Simulation summary

According to CAM-B3LYP, ilmenite-type NaBiO<sub>3</sub> (using the r²SCAN-relaxed structure) has a theoretical bandgap of 5.37 eV. When it is measured, the band gap is 2.6 eV.
According to PBE0, foordite (SnNb<sub>2</sub>O<sub>6</sub>) (using the r²SCAN-relaxed structure) has a theoretical bandgap of 3.21 eV. As measured, it has an optical gap of 2.33 eV (roughly, with about 2.45 eV in most powders from a flux, at an unstated temperature, by diffuse reflectance).